Calculated properties

formula  space group  case  theory  remark  calculated band gap [eV]  lab value
TaNbAs4  Cm  -3% uniaxial strain along [001]  WC  -  0.00  -
hexagonal molybdenum monoarsenide  P-6m2, no. 187  -3% uniaxial strain along [0001], other dimensions held  HSEsol+SOC  -  0.00  -
W2S3Te  P3m1  -  HSE06+D3(BJ)  -  0.84  -
rhombohedral Na1 Sc1 Se2  R3m, no. 160  -  DFT-LDA  -  1.16  -
tetragonal F4 La2 Sr1 Te2  I4/mmm, no. 139  on the lattice of SrLa2Se2F4  HSE06 hybrid DFT  -  1.02  -
orthorhombic Ca2 O3 V1  Immm, no. 71  +1.6% uniaxial strain along [010]  HSE06 hybrid DFT  -  3.55  -
rhombohedral Al4 Pt2 Ru1  R-3m, no. 166  -  DFT-LDA  -  0.00  -
orthorhombic Br2 Ca1 O4  Ccce, no. 68  on the lattice of SrO4Br2  PBEsol+D3(BJ)  doubtful: it relaxed to a cell whose proportions differ from the given one's by over 8%  1.25  -
trigonal Li2 Se2 Sr1  P-3m1, no. 164  -  HSE06 hybrid DFT  -  3.81  -
cubic Li1 Pb1 Rh1 Zr1  F-43m, no. 216  -  rMS-RPBEl  -  1.30  -
tetragonal Ag5 Cd1 Sr1  I-4m2, no. 119  -  HSE06 hybrid DFT  -  0.00  -
cubic F6 Ir1 Na1 Tl2  Fm-3m, no. 225  on the lattice of K2NaIrF6  DD-r²SCANH  -  5.56  -
trigonal Fe2 O6 Sr1  P-31m, no. 162  on the lattice of SrRu2O6  DFT-LDA  -  0.00  -
orthorhombic Cu1 Ru5 W2  Amm2, no. 38  -  SCAN  -  0.00  -
cubic Au2 Cd1 Y1  Fm-3m, no. 225  -  HSE06 hybrid DFT  -  0.00  -
tetragonal Au1 Ge2 Zr1  P4/nmm, no. 129  -  HSE12s  -  0.00  -
orthorhombic Ga2 S2 Se2 Sr1  Cccm, no. 66  -  CAM-B3LYP  -  6.34  -
Nb5In  P4/mmm  -  DFT (PBEsol)  -  0.00  -
monoclinic Ga2 In2 P1 Sb3  Cm, no. 8  at 3 GPa  DFT (PBEsol)  -  0.19  -
cuprite (copper(I) oxide)  -  +2.25% uniaxial strain along [111]  HSE12s  -  2.25  unstrained Cu2O (Pn-3m): band gap = 2.1 eV (direct)
NaAuSnSe2  P2/c  -  HSE06 hybrid DFT  -  1.05  -
rhombohedral Ba1 O3 Sb1  R-3, no. 148  on the lattice of BaBiO3  HSE06 hybrid DFT  -  1.64  unstrained Ba1 O3 Sb1 (breathing-distorted cubic perovskite, Fm-3m): smallest direct gap = 2.54 eV (powder, 300 K, diffuse reflectance spectroscopy)
trigonal Cu1 Y3 Zn2  P-3m1, no. 164  on the lattice of Y3AuZn2  HSE06 hybrid DFT  -  0.00  -
monoclinic Mg2 Se3 Sn2 Te1  Cm, no. 8  -  GW (G0W0 from r²SCAN)  -  0.60  -